DFT results

In the lab, NbO2 (I41/a) shows an electronic permittivity of 7.2 (low-temperature phase (distorted rutile), in the basal plane, 298 K, IR reflectance oscillator fit). At the r2SCAN with independent particles and HSE06's gap level, alpha-NbO2 in I41/a (on the r2SCAN structure) shows a high-frequency relative permittivity of 8.36.

At the DFT-PBE level, monazite SmPO4 shows a high-frequency relative permittivity of 3.49.

In experiments on CaF2 (Fm-3m), the electronic permittivity is 2.047 (fluorite, 80 K). At the r2SCAN with independent particles and r2SCAN's gap level, CaF2 in Fm-3m (structure from r2SCAN relaxation) shows a high-frequency relative permittivity of 2.24.

Experiment gives HgSb4S8 (C2/c) an electronic permittivity of 7 (livingstonite, 295 K). At the PBE+D3 level, HgSb4S8 in C2/c shows a high-frequency relative permittivity of 12.9.

At the RPBE level, anglesite (PbSO4) in Pnma shows a high-frequency relative permittivity of 3.26.

In experiments on Bi2O2Se (I4/mmm), the electronic permittivity is 13.3 (single crystal, in the basal plane, infrared reflectivity fit). At the r2SCAN with independent particles and G0W0's gap level, Bi2O2Se in I4/mmm (structure from r2SCAN relaxation) shows a high-frequency relative permittivity of 10.2.

When KN3 (I4/mcm) is measured, the electronic permittivity is 2.3. According to HSEsol, tetragonal KN3 in I4/mcm has a high-frequency relative permittivity of 2.49.

At the r2SCANh level, rock-salt CaS shows a high-frequency relative permittivity of 4.41.

At the DFT (LDA) level, brown phase CuNd2BaO5 shows a high-frequency relative permittivity of 5.85.

At the DFT (r2SCAN) level, double perovskite Ba2MgWO6 in Fm-3m shows a high-frequency relative permittivity of 4.19.

As measured, PbTe (Fm-3m) has an electronic permittivity of 34.3 (NaCl type, 8e+18 carriers per cm³, 300 K, p-type, Drude fit, infrared reflectivity). According to DFT (r2SCAN), rock-salt PbTe has a high-frequency relative permittivity of 22.8.

At the B3LYP level, BaGa2Ge2O8 in P21/c shows a high-frequency relative permittivity of 2.74.

At the DFT (r2SCAN) level, Ta4CaO11 in P6_322 (at the r2SCAN+D4 geometry) shows a high-frequency relative permittivity of 4.73.

According to PBE0, AlNa3F6 in P2_1/c has a high-frequency relative permittivity of 1.79.

Experimentally, ZnS (F-43m) has an electronic permittivity of 5.1 (cubic, 298 K). According to PBE+D3, zinc-blende ZnS in F-43m has a high-frequency relative permittivity of 5.93.

As measured, MnF2 (P42/mnm) has an electronic permittivity of 2.25 (rutile, single crystal, along c, infrared reflectivity). At the DFT-PBEsol level, rutile MnF2 in P4_2/mnm (cell and ions relaxed in r2SCAN+U) (remark: on the structure from r²SCAN+U) shows a high-frequency relative permittivity of 2.96.

As measured, AlCuO2 (R-3m) has an electronic permittivity of 5.1 (single crystal, in the basal plane, fit to refractive-index dispersion from interference fringes). At the revPBE level, delafossite AlCuO2 in R-3m shows a high-frequency relative permittivity of 5.53.

Experimentally, ZnSiP2 (I-42d) has an electronic permittivity of 9.26 (in the basal plane, 300 K, infrared reflectivity). At the HSE06+D3 level, chalcopyrite-type ZnSiP2 shows a high-frequency relative permittivity of 8.84.

Experimentally, LiIO3 (P63) has an electronic permittivity of 3.61 (in the basal plane, measured optical dielectric tensor). According to BLYP, α-LiIO3 has a high-frequency relative permittivity of 3.40.

According to RPBE, monoclinic NdPO4 has a high-frequency relative permittivity of 3.44.

According to PBE0, orthorhombic GaLaO3 has a high-frequency relative permittivity of 4.33.

Experiment gives BP (F-43m) an electronic permittivity of 8.2 (zinc-blende). At the DFT (LDA) level, zinc-blende BP shows a high-frequency relative permittivity of 9.18.

According to PBE+D3, hambergite (Be2BO4H) has a high-frequency relative permittivity of 2.66.

In the lab, GaN (P63mc) shows an electronic permittivity of 5.3. At the HSEsol level, wurtzite GaN in P6_3mc shows a high-frequency relative permittivity of 5.09.